Computed values

ZrSeS (space group R$\bar{3}$m, no. 166), superlattice, 2/2 stacking | r2SCAN+rVV10 | atomic volume: 24.5 Å³ per atom
Ag6InSn (space group Cmme), 2 + 2 superlattice | PET-OMat-S (machine-learned potential) | atomic volume: 19.2 Å³ per atom
NbNi$_{2}$ (space group Immm, no. 71) | TPSS | atomic volume: 12.8 Å³ per atom
Ti2SiGe (space group P21/c), 2 + 2 superlattice | GGA-PBEsol | atomic volume: 15.1 Å³ per atom
YPtGe$_{2}$ (space group Cmcm, no. 63) | PET-OMAD-S (machine-learned potential) | atomic volume: 19.1 Å³ per atom
YSiGe (space group P6/mmm), 3 + 3 superlattice | GGA-PBEsol | atomic volume: 19.8 Å³ per atom
AgAuIn$_{4}$ (space group P$\bar{6}$m2, no. 187), superlattice, 1/1 stacking | PET-OMAD-S (machine-learned potential) | atomic volume: 22.2 Å³ per atom
CoInSn (space group P4/nbm, no. 125), superlattice, 2/2 stacking | HISS | atomic volume: 17.8 Å³ per atom
ordered CuAl$_{0.5}$Ga$_{0.5}$O$_{2}$ (space group P$\bar{3}$m1, no. 164), superlattice, 1/1 stacking | HSE06 hybrid DFT | atomic volume: 10.5 Å³ per atom
ordered Zr$_{0.5}$Ti$_{0.5}$Ir$_{3}$ (space group Fm$\bar{3}$m, no. 225), superlattice, 1/1 stacking | r2SCAN meta-GGA | atomic volume: 14.9 Å³ per atom
In$_{3}$AsSb$_{2}$ (space group F222, no. 22) | MACE-MPA-0 (machine-learned potential) | atomic volume: 26.6 Å³ per atom
LaCuHgAu (space group Amm2, no. 38), superlattice, 1/1 stacking | PET-MAD-S 1.6 (machine-learned potential) | atomic volume: 22.4 Å³ per atom
Zr$_{2}$CoNiGe$_{2}$ (space group Pmc2$_{1}$, no. 26), superlattice, 1/1 stacking | GGA-PBEsol | atomic volume: 15.1 Å³ per atom
NbMoNi$_{6}$ (space group P$\bar{3}$m1, no. 164), superlattice, 2/2 stacking | r2SCAN meta-GGA | atomic volume: 11.8 Å³ per atom
ScZr$_{3}$P$_{2}$ (space group I4mm, no. 107) | HSE06 hybrid DFT | atomic volume: 18.3 Å³ per atom
ordered HfZr$_{0.5}$Ti$_{0.5}$CSi (space group Pm, no. 6), superlattice, 1/1 stacking | r2SCAN meta-GGA | atomic volume: 14.7 Å³ per atom
Yb2Eu2Bi2O (space group I4/mmm), 1 + 1 superlattice | SevenNet-l3i5 (machine-learned potential) | atomic volume: 27.6 Å³ per atom
NbVRu$_{3}$Ge$_{2}$ (space group R3m, no. 160), superlattice, 2/2 stacking | GGA-PBEsol | atomic volume: 14.9 Å³ per atom
YSi$_{3}$ (space group Cmcm, no. 63) | PET-OMAD-S (machine-learned potential) | atomic volume: 18.4 Å³ per atom
Cu$_{3}$Ru$_{3}$Ir$_{2}$ (space group P$\bar{3}$m1, no. 164), superlattice, 2/2 stacking | PET-OMAD-S (machine-learned potential) | atomic volume: 13.0 Å³ per atom
TaVMo$_{2}$Mn$_{2}$Ge$_{2}$ (space group P$\bar{4}$m2, no. 115), superlattice, 2/2 stacking | PET-OMat-S (machine-learned potential) | atomic volume: 14.4 Å³ per atom
Zr$_{8}$NiPtAl$_{2}$ (space group P422, no. 89) | r2SCAN meta-GGA | atomic volume: 20.2 Å³ per atom
ordered GaAs$_{0.5}$P$_{0.5}$ (space group Pca2$_{1}$, no. 29), superlattice, 2/2 stacking | GFN1-xTB (tight binding) | atomic volume: 23.2 Å³ per atom
WB4 (space group Immm) | GGA-PBEsol | atomic volume: 8.5 Å³ per atom; vs measured: WB4 (P63/mmc): volume = 7.42 Å³/atom (diffraction)
BaLa2Co (space group R3m) | GGA-PBEsol | atomic volume: 34.6 Å³ per atom
IrPtSi$_{2}$ (space group Pmc2$_{1}$, no. 26), superlattice, 1/1 stacking | HSE06 hybrid DFT | atomic volume: 14.5 Å³ per atom
Sc$_{2}$Ti$_{2}$GaGe (space group P4/nmm, no. 129), superlattice, 2/2 stacking | r2SCAN meta-GGA | atomic volume: 18.8 Å³ per atom
1T-PtSe2 (space group P-3m1) | DFT-LDA (remark: doubtful: it relaxed to a cell whose proportions differ from the given one's by over 8%) | atomic volume: 19.2 Å³ per atom; vs measured: volume = 20.18 Å³/atom (diffraction)
MnFeW$_{2}$P$_{4}$ (space group P$\bar{6}$m2, no. 187), superlattice, 2/2 stacking | PET-OMat-S (machine-learned potential) | atomic volume: 13.5 Å³ per atom
ordered Ba$_{0.5}$Sr$_{0.5}$Ga$_{3}$Al (space group P4mm, no. 99), superlattice, 1/1 stacking | GGA-PBEsol | atomic volume: 21.8 Å³ per atom
ordered ScHf$_{2}$As$_{0.5}$P$_{0.5}$ (space group C2/m, no. 12), superlattice, 2/2 stacking | GGA-PBEsol | atomic volume: 19.4 Å³ per atom
NbMoSe$_{4}$ (space group R3m, no. 160), superlattice, 2/2 stacking | rev-vdW-DF2 | atomic volume: 21.0 Å³ per atom